Calculated properties

TaP [I41md], +1% uniaxial strain along [001] by PBEsol → calculated band gap 0.00 eV [experiment: unstrained TaP (I41md): band gap = 0 eV (metallic, no gap)]